Calculated properties

Crystal & Symmetry & Case & experimental value & Functional & Remark & Result \\
\hline
ScGa2AlO6 & R3, #146 & - & - & LDA & - & calculated lowest direct band-gap energy E_dir 3.771 eV \\
W2NbCN2 & Cm, #8 & Cm order with 44% unlike pairs & - & PET-OMat-S (machine-learned potential) & - & formation energy per atom -0.39 eV atom⁻¹ \\
potassium aluminum molybdate & P-3m1, #164 & at 1.5 GPa & - & GLLB-SC & - & calculated lowest direct band-gap energy E_dir 6.122 eV \\
Si5C3Ge2 & R3m, #160 & - & - & LDA & - & cell volume per atom 14.2 Å^3/atom \\
YInN2 & I4/mmm & - & - & r²SCAN & doubtful: it includes the strain energy of another functional's geometry & ΔE vs. P4/nmm order 19.22 meV atom⁻¹ \\
chalcopyrite MgSiN2 & I-42d & +1% uniaxial strain along [110] & MgSiN2 (Pna21): smallest direct gap = 6.35 eV (film, optical transmittance) & PBEsol & - & calculated lowest direct band-gap energy E_dir 3.550 eV \\
WZ gallium(III) arsenide & - & - & - & PBEsol+D3(BJ) & - & total energy with respect to the NiAs structure type -225.9 meV atom⁻¹ \\
GeScBiTe4 & I-4m2, #119 & +3% uniaxial strain along [001] & - & PET-MAD-S 1.6 (machine-learned potential) & - & cell volume per atom 32.9 Å^3/atom \\
InGa3As4 & P-43m, #215 & -2.4% biaxial strain in the (001) plane & In0.25Ga0.75As (alloy, F-43m): band gap = 1.18 eV (film, strained on GaAs, optical measurement) & r²SCAN & - & calculated energy band gap 0.65 eV \\
Fe6Cd2CN & P4/mmm, #123 & - & - & PBE & - & cell volume per atom 11.9 Å^3/atom \\
BaSr2Ti3O9 & Cmmm, #65 & - & - & rigid-ion Morse (force field) & - & cell volume per atom 12.3 Å^3/atom \\
Sc3InN4 & Cmmm, #65 & +1.2% biaxial strain in the (001) plane & - & HSE06 & - & calculated lowest direct band-gap energy E_dir 1.820 eV \\
rock-salt ScN & Fm-3m & - & - & PBE & - & G_Hill 156.2 GPa; Hill Young's modulus EH 371.3 GPa; C11 387.0 GPa; C12 105.0 GPa; C44 167.2 GPa; νH 0.189 \\
Nb2CN & R-3m, #166 & -0.75% biaxial strain in the (10-10) plane & - & PBE & - & density of states within about 0.2 eV of the Fermi energy 0.315 states/eV per atom; average Fermi velocity 7.276 10⁵ m/s \\
ZrMoN2 & P-3m1 & - & - & PBEsol & doubtful & average Fermi velocity 3.338 10⁵ m/s \\
rock-salt titanium mononitride & - & +1.5% biaxial strain in the (110) plane, other dimensions held & - & PBE & - & ⟨dNN⟩ 2.141 angstrom; min. N–1NN distance 2.141 angstrom; longest N–X distance (X = first-shell neighbor) 2.156 angstrom \\
Ta2As3 & C2/m, #12 & - & - & rSCAN & - & cell volume per atom 19.2 Å^3/atom \\
Fe3Co3Ga2C & P4mm & +1% biaxial strain in the (001) plane & - & PET-OMat-S (machine-learned potential) & - & energy relative to the unstrained structure 1.623 meV atom⁻¹; average in-plane stress (σxx + σyy)/2 (tensile > 0) 2.280 GPa \\
ruthenium(III) bromide & - & sheet & - & PBE & - & largest on-site spin moment 0.773 Bohr magnetons \\
Pd5TlAs & P4/mmm, #123 & +2% uniaxial strain along [100], other dimensions held & - & r²SCAN & - & ⟨dNN⟩ 2.619 angstrom; min. Pd–1NN distance 2.502 angstrom; longest Pd–X distance (X = first-shell neighbor) 2.934 angstrom \\
Ru7Co & P4/mmm & +1.6% uniaxial strain along [001] & - & GFN1-xTB (tight binding) & - & cell volume per atom 13.6 Å^3/atom \\
CdZnSSe & Pmm2, #25 & -1.6% biaxial strain in the (001) plane & - & PBE & - & electron effective mass m* 0.10 m_0 \\
wurtzite GaN & P63mc & +1.5% biaxial strain in the (0001) plane & unstrained GaN (P63mc): band gap = 3.5 eV (bulk) & HSE06@PBE & - & calculated lowest direct band-gap energy E_dir 2.720 eV \\
rutile-type ZrO2 & P42/mnm & - & ZrO2 (P21/c): volume = 11.74 Å³/atom (diffraction) & MACE-MPA-0 (machine-learned potential) & - & cell volume per atom 13.3 Å^3/atom \\
hafnium orthosilicate & Cmmm, #65 & -1.2% biaxial strain in the (100) plane & unstrained HfSiO4 (I41/amd): volume = 10.73 Å³/atom (diffraction) & PET-MAD-S 1.6 (machine-learned potential) & - & cell volume per atom 9.9 Å^3/atom \\
CdZnHf2O6 & R3, #146 & - & - & MACE-MPA-0 (machine-learned potential) & - & C44 19.57 GPa; νH 0.386; longitudinal sound velocity vl (polycrystalline) 4.771 km/s; polycrystalline transverse sound velocity 2.060 km/s; Debye temperature ΘD from the average sound velocity 297.3 K \\
ScBiSb2S6 & - & sheet & - & WC & - & calculated energy band gap 1.05 eV \\
In2AuP3 & P3m1 & - & - & PBEsol & - & calculated energy band gap 0.00 eV \\
rutile titania & P42/mnm, #136 & +3% shear strain between [001] and [100] & unstrained TiO2 (rutile, P42/mnm): smallest direct gap = 3.2 eV & rev-vdW-DF2 & doubtful: the cell may not be fully relaxed & calculated lowest direct band-gap energy E_dir 1.793 eV \\
Ge3Sn3N8 & R-3m, #166 & +2% biaxial strain in the (11-20) plane, other dimensions held & - & PBEsol & - & ⟨dNN⟩ 2.006 angstrom; min. N–1NN distance 1.910 angstrom; longest N–X distance (X = first-shell neighbor) 2.194 angstrom \\
AgLiTaNbO6 & R3 & -1% uniaxial strain along [0001] & - & PBE & - & cell volume per atom 11.9 Å^3/atom \\
YSiGeNbO8 & I-4m2 & - & - & LDA & - & cell volume per atom 11.1 Å^3/atom \\